DFT results

Formula, Space group, System, Theory, Remark, Result, experimental value
Al3NP2, P3m1, -, optB88-vdW, -, formation enthalpy -0.81 eV/atom, -
CoHf2, I4/mcm, -, PBEsol, -, lowest Γ-point phonon frequency excluding acoustic modes (imaginary reported as negative) 72.29 cm-1; phonon-limited basal-plane resistivity at room temperature 91.06 μΩ cm; c-axis resistivity due to electron-phonon scattering at room temperature 85.91 μΩ cm; dimensionless electron–phonon coupling λel-ph 0.900; mean free path of electrons at room temperature 1.890 nm, -
SnAu, P6/mmm, constrained to the CuSn lattice, HSE03, doubtful, average DOS within approximately ±0.2 eV of the Fermi level 0.313 states/eV per atom, -
LiMg, P-6m2, -, HSE06, -, computed bandgap energy 0.00 eV, -
SrCaPd2Zn, Imm2, -, PET-OMat-S (machine-learned potential), -, lowest Γ-point phonon frequency excluding acoustic modes (imaginary reported as negative) 82.07 cm-1, -
AlB2As3, I-4m2, at 2.5 GPa, r2SCAN, -, "lowest Γ-point phonon frequency excluding acoustic modes (imaginary reported as negative) 110.0 cm-1; orientation-averaged phonon thermal conductivity at room temperature 102.2 W m⁻¹ K⁻¹; lattice thermal conductivity perpendicular to the c axis at room temperature 118.3 W m⁻¹ K⁻¹; isotopically pure lattice thermal conductivity κ_pure at room temperature, averaged over x, y and z 104.3 W m⁻¹ K⁻¹", -
Zn3BeTe4, P-43m, (001) in-plane biaxial strain of -3%, TM, -, mean atomic volume 25.5 Å^3/atom, -
ZnN6, C2, -, r2SCAN, without LO-TO splitting, highest phonon wavenumber at q = 0 (without LO–TO splitting) 2233 cm-1, -
AlV2C MAX phase, P63/mmc, (11-20) in-plane biaxial strain of -1.5%, r2SCAN, -, lattice constant c 12.92 Å; crystallographic density Dx 5.052 g cm⁻³; average nearest-neighbor distance 2.164 Å; shortest Al–X distance (X in the first shell) 2.689 Å; longest Al bond length in the first coordination shell 2.912 Å; ε⊥ (normal to the (11-20) plane) 0.884 %, "unstrained AlV2C (P63/mmc): a = 2.91, c = 13.14 Å (powder, XRD), density 4.81 g/cm³ (polycrystal)"
La2Zn, C2/c, constrained to the MgLa2 lattice, optB88-vdW, -, average DOS within approximately ±0.2 eV of the Fermi level 1.227 states/eV per atom, -
Bi4Ga4CdTe, R3m, -, HISS+SOC, -, mean atomic volume 32.3 Å^3/atom, -
rhombohedral S, R-3, at 0.5 GPa, HSE06+D3, -, unit-cell parameter a 10.76 Å; lattice constant c 4.367 Å; crystallographic density Dx 2.188 g cm⁻³; average nearest-neighbor distance 2.043 Å; shortest S–X distance (X in the first shell) 2.043 Å; longest S bond length in the first coordination shell 2.043 Å, "S (R-3) at ambient pressure: a = 10.818, c = 4.28 Å (diffraction); S (epsilon rhombohedral (S6 rings), R-3) at ambient pressure: density 2.14 g/cm³"